When LiTl2VO4 (Cmc21) is calculated with r2SCAN+rVV10, the volume per atom is 16 Å³ per atom.
We ran r²SCAN on HfTaIr6 (P4/mmm) and found that its volume per atom is 15 Å³ per atom.
When GdZnSi (P63/mmc) is calculated with GGA-PBE, the volume per atom is 20 Å³ per atom.
We ran r²SCAN on ScAlCO (R-3m) and found that its volume per atom is 12 Å³ per atom. Experimentally, it has a volume of 11.55 Å³/atom (293 K, diffraction).
When Cu2SnBr2Cl4 (P1) is calculated with HSE, the volume per atom is 29 Å³ per atom.
When Hf6Al2O (I4/mmm) is calculated with r²SCAN, the volume per atom is 19 Å³ per atom.
We ran GGA-PBE on Cr2PSe3Br3 (Cc) and found that its volume per atom is 26 Å³ per atom.
We ran r²SCAN on Ca4Pt4CuAg (Pmmm) and found that its volume per atom is 21 Å³ per atom.